hexagonal EuCo6Ga6 intermetallic (P6/mmm, no. 191) was studied in PBE+U, where its volume per atom equals 14.1 Å3/atom.
cubic cadmium phosphide (Pn-3m, no. 224) was studied in DFT (PBEsol), where its volume per atom equals 23.2 Å3/atom. As measured, it has a volume of 22.25 Å³/atom (diffraction).
monoclinic Ti4AlSiC2 (Pm, no. 6) (under 5 GPa pressure) was studied in DFT (PBEsol), where its volume per atom equals 12.7 Å3/atom.
Within CHGNet 0.3.0+D3(BJ) (machine-learned potential), orthorhombic boron thiophosphate (I222, no. 23) ((001) biaxial strain, ε = +2.4%) (remark: doubtful: it relaxed to a cell whose proportions differ from the given one's by over 8%) is found to have a volume per atom of 20.2 Å3/atom. In experiments on unstrained BPS4 (I222), the volume is 22.15 Å³/atom (diffraction).
Within PET-OMat-S (machine-learned potential), InGa2Al3P6 (Pm) (+0.5% biaxial strain in the (010) plane) is found to have a volume per atom of 21.8 Å3/atom.
monoclinic K2PbSiTe4 (C2/m, no. 12) ((001) biaxial strain, ε = +1.5%) was studied in MACE-MPA-0 (machine-learned potential), where its volume per atom equals 34.8 Å3/atom.
body-centered cubic niobium metal was studied in DFT (r2SCAN), where its volume per atom equals 18.0 Å3/atom. In experiments on it, the volume is 18.56 Å³/atom (diffraction).
Within SevenNet-0 (machine-learned potential), trigonal Ti2NbN3 (titanium niobium nitride) (P-3m1, no. 164) ((0001) biaxial strain, ε = +1.2%) is found to have a volume per atom of 10.2 Å3/atom.
Within DFT (PBE), zinc-blende magnesia is found to have a volume per atom of 12.3 Å3/atom. As measured, MgO (Fm-3m) has a volume of 9.35 Å³/atom (300 K, diffraction).
GaBNAs (P-6m2) (at 1.5 GPa) was studied in PBEsol+D3(BJ) (remark: doubtful: it relaxed to a cell whose proportions differ from the given one's by over 8%), where its volume per atom equals 15.3 Å3/atom.
Within DFT (LDA), chalcopyrite magnesium silicon nitride is found to have a volume per atom of 10.4 Å3/atom.
Within DFT (r2SCAN), monoclinic LiPSe2 (C2/m, no. 12) is found to have a volume per atom of 21.7 Å3/atom.